First-principles data

With r²SCAN, we obtain for MgPd9Cu2 (P4/mmm, tetragonal) a dNN(Pd–Cu) of 2.71 Å, a NN Pd–Pd separation of 2.71 Å and a dNN(Mg–Pd) of 2.73 Å.

Calculations on CsScVI6 (P312, trigonal) with r2SCAN+U+rVV10 yield an average QTAIM atomic volume of Cs of 40.4 Å^3, an average QTAIM atomic volume of Sc of 11.4 Å^3, an average QTAIM atomic volume of V of 13.4 Å^3 and an average QTAIM atomic volume of I of 49.2 Å^3.

With r²SCAN, we obtain for Zr2Zn3Al (Pmm2, orthorhombic) a NN Zn–Zn separation of 2.46 Å, a dNN(Zn–Al) of 2.49 Å and a dNN(Zr–Zn) of 2.93 Å.

Calculations on Ag3IrF7 (Cm, monoclinic) with HSE06 yield a theoretical band gap of 1.71 eV.

Calculations on MnNi5Al4 (P4/mmm, tetragonal) with r²SCAN yield a heat of formation of -0.59 eV atom⁻¹.

Measurements on Te (P3121) find a volume of 33.99 Å³/atom (diffraction). With r2SCAN+rVV10, we obtain for Te (Cmmm) a volume of 34.3 Å^3/atom.

Calculations on CsP4N7 (Pnma, orthorhombic) with r²SCAN yield an average QTAIM atomic volume of Cs of 28.8 Å^3, an average QTAIM atomic volume of P of 3.4 Å^3 and an average QTAIM atomic volume of N of 15.0 Å^3.

Calculations on NaZn4AsP2 (R-3m, rhombohedral) with r²SCAN yield a distance to the convex hull of 0.0 meV per atom, an E_coh of 2.46 eV atom⁻¹ and a density of 4.58 g/cc.

Calculations on C13H21NO2S2 (P21, monoclinic) with r2SCAN+rVV10 yield a dNN(H–O) of 0.98 Å, a dNN(H–N) of 1.02 Å, a dNN(C–H) of 1.08 Å, a NN C–C separation of 1.37 Å, a dNN(O–S) of 1.52 Å and a dNN(C–S) of 1.72 Å.

Calculations on MnPtAsO6 (C2/c, monoclinic) with HSE06 yield a theoretical Eg^dir of 1.33 eV.

Calculations on Rb2Cr2US6 (C2/m, monoclinic) with r2SCAN+rVV10 yield a heat of formation of -1.42 eV atom⁻¹.

Calculations on LaNb2O6Cl (Pnma, orthorhombic) with r²SCAN yield a splitting of the top two valence bands of 0.00 eV.

Calculations on CoPd2S2 (Ibam) with r²SCAN yield an average QTAIM atomic volume of Co of 9.5 Å^3, an average QTAIM atomic volume of Pd of 15.2 Å^3 and an average QTAIM atomic volume of S of 15.8 Å^3.

Calculations on C12H12Cl2CoN2 (P-1, triclinic) with r2SCAN+rVV10 yield a number of 2p electrons per carbon atom in filled states of 2.8, an occupied C 2p band centre relative to the VBM of -5.56 eV, a number of 3p electrons per chlorine atom in filled states of 5.7 and an occupied Cl 3p band centre relative to the VBM of -2.33 eV.

Calculations on Fe2Ni5Ga (Fmmm, orthorhombic) with r²SCAN yield a number of 4p electrons per gallium atom in filled states of 2.8 and a Ga 4p-band center vs. EF (occupied states) of -4.39 eV.

Calculations on LaRhCuGa2 (P4/nmm) with r²SCAN yield a Vzz(La) of -2.95 ×10²¹ V/m², an EFG asymmetry parameter η at the La site of 0.00, a La NQCC (absolute value) of 14.7 MHz, a highest pure quadrupole resonance frequency of lanthanum of 3.15 MHz, a Vzz(Rh) of 7.44 ×10²¹ V/m² and an EFG asymmetry parameter η at the Rh site of 0.00.

Calculations on In(TeO3)Br (P21/c, monoclinic) with r2SCAN+rVV10 yield a number of 5s electrons per indium atom in filled states of 0.6, an occupied In 5s band centre relative to the VBM of -5.39 eV, a number of 5p electrons per indium atom in filled states of 0.8, an occupied In 5p band centre relative to the VBM of -3.39 eV, a number of 5s electrons per tellurium atom in filled states of 1.4 and an occupied Te 5s band centre relative to the VBM of -8.02 eV.

With r²SCAN, we obtain for ScHfCo4 (F-43m, cubic) an average QTAIM atomic volume of Sc of 10.2 Å^3, an average QTAIM atomic volume of Hf of 14.2 Å^3 and an average QTAIM atomic volume of Co of 14.3 Å^3.

With r²SCAN, we obtain for K3Sm2HoO6 (C2/m, monoclinic) a dNN(Ho–O) of 2.30 Å, a dNN(Sm–O) of 2.37 Å and a dNN(K–O) of 2.78 Å.

Calculations on Zr7Rh2Pt2 (Imm2) with r²SCAN yield a reflectance at 450 nm of 51 %, a reflectance at 550 nm of 54 %, a reflectance at 633 nm of 58 % and a reflectance at 650 nm of 58 %.

Calculations on BaGa2Ge2 (Cmcm) with r²SCAN yield a color coordinate L* of 79, a CIELAB a* of 2, a b* value of -2 and a CIELAB chroma of 3.

Calculations on Ba2PdPtBi4 (Amm2, orthorhombic) with r2SCAN+rVV10 yield a compression modulus of 57 GPa.

Calculations on AgNi2AuO4 (P-6m2, hexagonal) with r2SCAN+U yield an absorptive part of the interband relative permittivity at 0.5 eV of 34, an absorptive part of the interband relative permittivity at 0.75 eV of 7.4, an absorptive part of the interband relative permittivity at 1 eV of 3.2, an absorptive part of the interband relative permittivity at 1.25 eV of 5.3, an absorptive part of the interband relative permittivity at 1.5 eV of 3.5 and an absorptive part of the interband relative permittivity at 2 eV of 4.6.

In experiments on TiO2 (anatase, I41/amd), the smallest direct gap is 3.5 eV. In experiments on TiO2 (phase not stated), the band gap is 3.0 eV (bulk). Calculations on TiO2 (Pnma) with HSE06 yield a theoretical Eg^dir of 4.45 eV and a theoretical band-gap energy (incl. SOC) of 4.41 eV.